PBE run on Mn6FeNi (Pm-3) (remark: doubtful) finished: cell volume per atom = 10.7 Å³ per atom
PBEsol run on RuCo3Si8 (R-3m), ε_biax = -1.2% in the (0001) plane finished: cell volume per atom = 12.9 Å³ per atom
PBEsol run on elemental cerium (Cmcm) finished: cell volume per atom = 24.0 Å³ per atom [expt.: Ce (Fm-3m): volume 34.37 Å³/atom (diffraction)]
PET-OMat-S (machine-learned potential) run on NiAs-type chromium monoantimonide finished: cell volume per atom = 20.5 Å³ per atom [expt.: volume 19.88 Å³/atom (diffraction)]
PET-MAD-S 1.6 (machine-learned potential) run on VW (I41/amd), ε_biax = -4.5% in the (001) plane finished: cell volume per atom = 14.0 Å³ per atom
PBEsol run on WMoN2 (P3m1), -4.5% biaxial strain in the (0001) plane finished: cell volume per atom = 10.9 Å³ per atom
PET-OMat-S (machine-learned potential) run on ordered In0.5Ga0.5As (P3m1), ε_biax = -1.5% in the (0001) plane finished: cell volume per atom = 26.1 Å³ per atom
PET-MAD-S 1.6 (machine-learned potential) run on Mg4GeSiO8 (P3m1) finished: cell volume per atom = 10.7 Å³ per atom
PBEsol run on PdZnP4 (Pc), -1% uniaxial strain along [001] finished: cell volume per atom = 16.6 Å³ per atom
PBEsol run on La7Ni3 (P63mc) finished: cell volume per atom = 26.7 Å³ per atom [expt.: volume 28.83 Å³/atom (diffraction)]
PBEsol run on sodium metatantalate (R3c) finished: cell volume per atom = 11.9 Å³ per atom [expt.: NaTaO3 (Pnma): volume 12.54 Å³/atom (diffraction)]
LDA run on ordered Ge0.75Si0.25 (R3m), ε_biax = -1.5% in the (0001) plane finished: cell volume per atom = 20.7 Å³ per atom